First-principles data

Within DFT-LDA, AgRhRuZr (space group F-43m) (with the lattice vectors of MgZrRuRh) is found to have a calculated E_gap of 0.00 eV.

As measured, unstrained Mn3Pt (cubic L1_2, Pm-3m) has a band gap of 0 eV (metallic, no gap). L12 Mn3Pt (+1.2% [110] uniaxial strain) was studied in WC, where its calculated E_gap equals 0.00 eV.